[WC] Sr2Sb2O7 (space group Imma), N substituting for O (site 2 of 3), 1 in 28: calculated widest gap near the Fermi level = 0.410 eV, calculated gap between filled and empty levels = 0.410 eV [experiment: Sr2Sb2O7 (Imma): optical gap = 4.3 eV (from a Tauc plot, at an unstated temperature, by diffuse reflectance, on a powder)]
[rVV10] GaGeSb (space group #164), neutral Sb vacancy, vs. pure elements, 24 atoms/cell (remark: doubtful: it includes the strain energy of another functional's geometry): formation energy = 1.3 eV
[hybrid DFT (HSE06)] chalcopyrite magnesium silicon phosphide (space group #122), Sr on the Mg site, substitution level 1/10 (remark: doubtful: it includes the strain energy of another functional's geometry): substitution energy = 0.2 eV
[DFT (r2SCAN)] TiMnGaC(10-10) slab (space group #186), 10.2-Å-thick slab (remark: doubtful: the cell isn't fully relaxed): density of states within about 0.2 eV of the Fermi level = 0.526 states/eV per atom, spin polarisation near the Fermi level = 28.05 %, largest spin moment on one atom = 3.320 μB
[LAK] Ti2TaRu4Al (space group #160), neutral Ta vacancy, vs. pure elements, 32 atoms/cell (remark: doubtful: it includes the strain energy of another functional's geometry): formation energy = 4.6 eV
[BEEF-vdW] Y2Pt2Sn (space group #127), Fe on the Pt site, substitution level 1/12 (remark: doubtful: it includes the strain energy of another functional's geometry): substitution energy = 2.6 eV
[DFT-PBEsol] ordered Na0.5Li1.5MnBr2Cl2 (space group #6): longitudinal speed of sound in a polycrystal = 3.454 km/s, transverse speed of sound in a polycrystal = 1.986 km/s, elastic Debye temperature = 233.8 K
[DFT (LDA)] Zr4Al(110) slab (space group #87), 9.9-Å-thick slab (remark: doubtful: it includes the strain energy of another functional's geometry): surface energy = 2.3 J/m²
[DFT-PBEsol] ZrTiN(001) slab (space group #12), 19.7-Å-thick slab: work function = 3.7 eV
[hybrid DFT (HSE06)] FeCo4Ni8 (space group #12): net magnetic moment = 1.3 μB per atom
[hybrid DFT (HSE06)] Ru5CuAl6 (space group #71): density of states within about 0.4 eV of the Fermi level = 0.291 states/eV per atom
[DFT (LDA)] Cu8Ge(100) slab (space group #139), 11.4-Å-thick slab: work function = 4.8 eV
[DFT-PBEsol] Ti4Co5Ag(101) slab (space group #123), 11.7-Å-thick slab: net magnetic moment = 0.1 μB per atom
[hybrid DFT (HSE06)] φ-AgIn2 (space group #140) (remark: doubtful: it includes the strain energy of another functional's geometry): formation energy = -0.1 eV per atom
[hybrid DFT (HSE06)] CaMg5As4 (space group #164): volume = 22 Å³ per atom
[DFT-PBEsol] ordered Cd0.5Zn0.5Se(100) slab (space group #31), 4.1-Å-thick slab: calculated band gap = 2.4 eV [experiment: bulk Cd0.5Zn0.5Se (alloy, F-43m): band gap = 2.1 eV (experimental value quoted from Adachi's 2009 compilation)]
[vdW-DF] BaNiO2 (space group #63), Ir on the Ni site, 12.5% Ir doping: net spin moment of the cell = 0.998 μB, largest spin moment on one atom = 0.353 μB
[r2SCAN+SOC] Au3Cu2(001) slab (space group #12), 8.9-Å-thick slab (remark: doubtful: the k-mesh, or the interpolation on it, may be too coarse): density of states within about 0.2 eV of the Fermi level = 0.264 states/eV per atom
[optB88-vdW] Zr5MnSb3 (space group #193), W on the Zr site (8-fold site), substitution level 1/20 (remark: doubtful: it includes the strain energy of another functional's geometry): substitution energy = 2.5 eV
[DFT-PBEsol] Sc5InN6 (space group Pmmm): calculated widest gap near the Fermi level = 0.365 eV, calculated gap between filled and empty levels = 0.365 eV
[hybrid DFT (HSE06)] ordered HfS1.6Se0.4, neutral Se-on-S antisite (site 2 of 4) in a sheet, 30-atom simulation cell: ionization potential = 6.7 eV
[DFT (r2SCAN)] Nb2MnSi2(100) slab (space group #127), 12.6-Å-thick slab (remark: not the ground state): work function = 3.9 eV
[hybrid DFT (HSE06)] Y2PtAg (space group #123), neutral Ag-on-Y antisite, vs. pure elements, 32 atoms/cell (remark: doubtful: it includes the strain energy of another functional's geometry): formation energy = 0.8 eV
[hybrid DFT (HSE06)] ordered Mg0.5Cd1.5Cu3Si (space group #156): calculated band gap = 0.0 eV
[r2SCAN+SOC] SrMgPtGa2 (space group Imm2): density of states within about 0.2 eV of the Fermi level = 0.506 states/eV per atom
[DFT-PBEsol] ordered Sc0.25Al0.75N (space group #215): shear modulus (Hill average) = 79.72 GPa, Young's modulus (Hill average) = 208.8 GPa, energy of mixing from AlN and ScN in the F-43m structure = 79.69 meV/atom, Poisson's ratio (Hill average) = 0.310, longitudinal speed of sound in a polycrystal = 9.336 km/s, transverse speed of sound in a polycrystal = 4.901 km/s
[DFT (r2SCAN)] B2 PdAl (space group Pm-3m), Ga substituting for Pd, 6.25% Ga: density of states within about 0.4 eV of the Fermi level = 0.286 states/eV per atom
[DFT (r2SCAN)] ordered In0.4Al0.6P0.4As0.6 (space group #44), neutral As-on-P antisite (next to 4 Al), vs. pure elements, 30 atoms/cell: formation energy = 0.1 eV
[PET-MAD-S 1.6 (machine-learned potential)] Ta5Au (space group #65): lowest optical phonon at the zone centre (negative if imaginary) = 72.67 cm⁻¹
[DFT (r2SCAN)] CdZn2S2Se (space group #160), neutral Se vacancy, vs. pure elements, 24 atoms/cell: formation energy = 1.9 eV
[DFT (r2SCAN)] TiTaMoAl(110) slab (space group #99), 11.5-Å-thick slab: density of states within about 0.2 eV of the Fermi level = 0.707 states/eV per atom
[DFT-PBEsol] Cd2Si (space group #225): density of states within about 0.4 eV of the Fermi level = 0.252 states/eV per atom